With PBEsol+D3(BJ), we obtain for cesium tetrachloromercurate (P2₁, #4) (biaxial ε∥ = -0.8%, (010) plane) (remark: doubtful: it relaxed to a cell whose proportions differ from the given one's by over 8%) a volume per atom of 31.0 Å^3/atom. In experiments on unstrained Cs2HgCl4 (Pnma), the volume is 35.14 Å³/atom (diffraction). Calculations on cubic indium phosphide (F4̄3m, #216) (biaxial ε∥ = -1.2%, (001) plane) with DFT (PBEsol) (remark: without LO-TO splitting) yield a maximum zone-center phonon frequency (no LO-TO splitting) of 303 cm⁻¹. Measurements on InP (F-43m) find a highest zone-centre phonon of 304 cm⁻¹ (at room temperature, by Raman scattering, on a single crystal). With r2SCAN+rVV10, we obtain for W₂SeTe₃ (P6̄m2, #187) (ordered, space group P3m1, 0% unlike pairs) (remark: doubtful: it includes the strain energy of another functional's geometry) an energy measured from that of the P3m1 ordering with an unlike-pair fraction of 7% of 2.129 meV/atom. Calculations on Cd₄TeS₃ (P4̄3m, #215) with r2SCAN meta-GGA yield an orientationally averaged effective hole mass (harmonic average) of 0.294 m_e. With rigid-ion Morse (force field), we obtain for GeTi₂O₆ (C222, #21) a volume per atom of 18.5 Å^3/atom. Calculations on ZnMnF₅ (C2/c, #15) with PBE+U yield a formation energy of -2.68 eV per atom. Calculations on ScMg₂ (I4₁/amd, #141) with PET-OMat-S (machine-learned potential) yield a formation energy of 0.00 eV per atom. With DFT (PBEsol), we obtain for GaAlPAs (Pmm2) (-1.6% uniaxial strain along [010]) a volume per atom of 21.3 Å^3/atom. Calculations on tetragonal zircon bismuth vanadate (-1.2% [110] uniaxial strain) with DFT-LDA yield a computed band gap of 2.45 eV. With DFT (PBE), we obtain for HgZnS₂ (R3m, #160) (biaxial ε∥ = +2%, (0001) plane) a lowest optical-branch frequency at the BZ center (negative for an imaginary mode) of 39.90 cm⁻¹. Calculations on diamond (carbon) (biaxial ε∥ = +1%, (111) plane) with non-SCC DFTB (tight binding) yield a lowest optical-branch frequency at the BZ center (negative for an imaginary mode) of 1310 cm⁻¹. Calculations on magnesium titanate (R3̄, #148) (at the lattice parameters of CdTiO₃) with DFT (PBEsol) yield a lowest optical-branch frequency at the BZ center (negative for an imaginary mode) of 145.1 cm⁻¹, an average high-frequency dielectric constant of 4.675, a long-wavelength refractive index n∞ averaged over polarisation directions of 2.162 and a linear birefringence (e-ray index minus o-ray index) of -0.293. When unstrained MgTiO3 (geikielite (hexagonal), R-3) is measured, the refractive index is 2.19 (mean index).